zinc telluride(110) surface, 8.6 Å thick; PBE (remark: doubtful: it includes the strain energy of another functional's geometry); surface energy 0.30 J/m² [measured: surface energy = 0.56 J/m² ((110) face, fracture energy, fracture experiments)]
MgAg3, (100) film, about 8 Å thick, with Zn for the outermost Mg; LDA; work function 4.67 eV
CaCu₂Si₂ (#139), germanium-on-silicon substitution, Ge doping level: 10%; PBE; density of states within about 0.4 eV of the Fermi level 0.317 states/eV per atom
CGe₃Si₃Sn (#8); PBE (remark: doubtful: it includes the strain energy of another functional's geometry); energy of mixing from SnSi3Ge4 and SnSi3C4 in the Cm structure 141.4 meV/atom
Cd₂HgMgTe₄ (#82); PBEsol; bulk modulus 40 GPa
alpha-GaHO₂(010) surface (#62), 4.5 Å thick; PBEsol; ionization potential 8.43 eV
Se₄SnTi (#10), two-dimensional structure, 1 monolayer; r²SCAN; density of states within about 0.2 eV of the Fermi level 0.183 states/eV per atom
KLiNbO₆Ta (#146); r²SCAN; density 5.583 g/cm³; mean distance to the nearest neighbour 1.995 Å; lattice constant a 5.543 Å; lattice constant c 13.95 Å; mean distance from Ta to its 6 nearest neighbours 2.003 Å; mean distance from Nb to its 6 nearest neighbours 2.000 Å
SnO (Pmn21), sheet, 1 layer; PBE+D3; ionization potential 5.24 eV [measured: SnO (P4/nmm): ionisation energy = 4.65 eV (film, p-type, measured in air, photoelectron spectroscopy in air)]
CoPtNi2Si4 (P21/m), (001) surface, 7.7 Å film; PBE; surface energy 1.61 J/m²
C14 Al₂Hf(101̄0) surface (#194), 9.1 Å thick; r2SCAN+D3(BJ); work function 3.88 eV
fcc technetium; PBE+rVV10L; density of states within about 0.2 eV of the Fermi level 1.120 states/eV per atom; mean Fermi velocity 6.703 10⁵ m/s
Al₆TaTi (#187), neutral tantalum antisite on the aluminum site (site 1 of 2), 24-site supercell; PBE; density of states within about 0.4 eV of the Fermi level 0.566 states/eV per atom
CdSnPSb (R3m), (11-20) surface, 8.7 Å film; PBE+D3; ionization potential 4.96 eV
hafnium titanate(110) surface (#141), 7.2 Å thick; PBE; mean distance to the nearest neighbour 1.879 Å; distance between the film's outermost nuclei 6.781 Å; shortest distance between two atoms 1.819 Å
CdI2-type MgI2 (P-3m1); r2SCAN+D3(BJ); volume 34.3 Å³ per atom [measured: volume = 34.18 Å³/atom (150 K, diffraction)]
HfO₆Sr₂Ti (#87); r²SCAN (remark: doubtful); mean electron effective mass 0.82 electron masses
AlGaO₃(100) surface (#31), 6.1 Å thick; PBEsol (remark: doubtful: the cells may differ in a second way, such as a distortion that only some of them made, so their differences needn't come from the stated change); ionization potential 7.01 eV
lanthanum oxyselenide (#164), neutral lanthanum vacancy, 30 atoms per supercell, pure elements as reference; MACE-MPA-0 (machine-learned potential); formation energy 8.96 eV
Ta2CrSi6 (C222), (001) surface, 12.9 Å film; PBE (remark: doubtful); density of states within about 0.2 eV of the Fermi level 0.595 states/eV per atom
Al₂NP(112̄0) surface (#166), 9.4 Å thick; LDA; work function 4.85 eV
MgZn2O3 (P1), neutral Zn vacancy (site 1 of 4), 24-atom cell; PBE; mean outward shift of the defect site's first shell of neighbours 0.194 Å; largest shift of a host atom 0.209 Å
vanadium trichloride, two-dimensional structure; r²SCAN (remark: doubtful); work function 6.12 eV
Hf₂S₂Se₄Zr (#8), two-dimensional structure, 1 monolayer; optB88-vdW; hole mass (harmonic mean over directions) 0.207 m_e
manganous sulfide (#166); PBE; lattice constant a 3.642 Å; lattice constant c 8.819 Å
As₃SeZr₂ (#99), bromine-on-selenium substitution, 1/4 substitution; r2SCAN+rVV10 (remark: doubtful: it includes the strain energy of another functional's geometry); substitution energy 0.75 eV
AlIn5N6 (P31m); MACE-MPA-0 (machine-learned potential); volume 15.1 Å³ per atom
BaO₆SnSrTi (#47); PBE (remark: doubtful: it includes the strain energy of another functional's geometry); energy of mixing from Ba2SnTiO6 and Sr2SnTiO6 in the P4/mmm structure 2.645 meV/atom
HfO₄Sn (#65); HSE06@PBE; theoretical widest gap near the Fermi level 4.170 eV; theoretical gap between filled and empty levels 4.170 eV
NiZnSn8 (C222), (100) surface, 6.5 Å film; PBE; density of states within about 0.2 eV of the Fermi level 0.346 states/eV per atom
delta-BrH₄N(110) surface, 11.2 Å thick; PBE+D3(BJ); electron affinity 1.83 eV
L21-AlNi₂Ti, neutral titanium vacancy, 32-site supercell; PBEsol; mean outward shift of the defect site's first shell of neighbours 0.032 Å; largest shift of a host atom 0.048 Å